compound  symmetry  system  measured  theory  remark  result
HgSiN2  No. 156  at 7.5 GPa  -  r²SCAN  doubtful  density of states within about 0.2 eV of the Fermi level 0.053 states/eV per atom
TaSiC2  No. 156  P3m1 order with 12% unlike pairs  -  GGA-PBEsol  doubtful: the average over energy may be far from the value at the Fermi level itself, and can even change the other way  density of states within about 0.4 eV of the Fermi level 0.224 states/eV per atom
Sc2InGaO6  R3  +2% biaxial strain in the (11-20) plane  -  HSE06+D3(BJ)-ATM  -  calculated band gap 5.26 eV
SnSi2Ge3  No. 156  -  -  GGA-PBE  -  volume 24.5 Å³/atom
CuAlO2  No. 122  +0.8% biaxial strain in the (001) plane  unstrained CuAlO2 (delafossite, R-3m): density = 5.06 g/cm³  GGA-PBEsol  -  lattice constant a 4.550 Å; lattice constant c 8.436 Å; density 4.661 g/cm³; mean distance to the nearest neighbour 1.856 Å; shortest distance from O to its first shell of neighbours 1.775 Å; longest distance from O to its first shell of neighbours 1.775 Å
Ru  No. 225  -  Ru (P63/mmc): transverse speed of sound = 3668 m/s (polycrystal, 293 K), Debye temperature = 600 K (0 K); Ru (hcp, P63/mmc): Poisson's ratio = 0.251, longitudinal speed of sound = 6534 m/s  GGA-PBE  -  elastic constant C44 246.8 GPa; Poisson's ratio (Hill average) 0.248; longitudinal speed of sound in a polycrystal 6.782 km/s; transverse speed of sound in a polycrystal 3.927 km/s; elastic Debye temperature 540.7 K
PbSi3C2Ge2  No. 8  -  -  GGA-PBE  -  density 5.543 g/cm³; mean distance to the nearest neighbour 2.113 Å; lattice constant a 16.83 Å; lattice constant b 3.096 Å; lattice constant c 5.335 Å; β of the conventional cell 96.77 °
Hf2NbMoN4  No. 156  -0.8% biaxial strain in the (0001) plane  -  GGA-PBE  -  volume 11.2 Å³/atom
WN  No. 186  -  WN (P-6m2): bulk modulus = 383 GPa  GGA-PBEsol  -  bulk modulus 321 GPa
CoPt2NiSi4  Pm  at 6 GPa  -  r²SCAN  -  lattice constant a 5.235 Å; lattice constant b 3.419 Å; lattice constant c 5.809 Å; density 9.903 g/cm³; mean distance to the nearest neighbour 2.300 Å; shortest distance from Ni to its first shell of neighbours 2.242 Å
LiLaHfTiO6  F-43m  at 10 GPa  -  GGA-PBE  -  lattice constant a 7.848 Å; density 6.435 g/cm³; mean distance to the nearest neighbour 2.094 Å; shortest distance from Ti to its first shell of neighbours 1.911 Å; longest distance from Ti to its first shell of neighbours 1.911 Å; change in volume -4.960 %
Ca2CeWS6  No. 123  -  -  GGA-PBEsol  -  spin polarisation near the Fermi level 11.28 %
ordered Sn0.75Si0.25O2  No. 71  +2.25% biaxial strain in the (001) plane  -  GGA-PBE  -  mean electron effective mass 0.19 m_e
NbZr3O8  R-3m  at 2.5 GPa  -  GGA-PBE  -  volume 10.9 Å³/atom
BaK2S2  P-3m1  -  -  MACE-MPA-0 (machine-learned potential)  -  lowest optical phonon at the zone centre (negative if imaginary) 77.40 cm⁻¹
ordered Ge0.25Si0.75O2  No. 115  -  -  r²SCAN  -  lattice constant a 5.318 Å; lattice constant c 7.553 Å; density 2.215 g/cm³; mean distance to the nearest neighbour 1.612 Å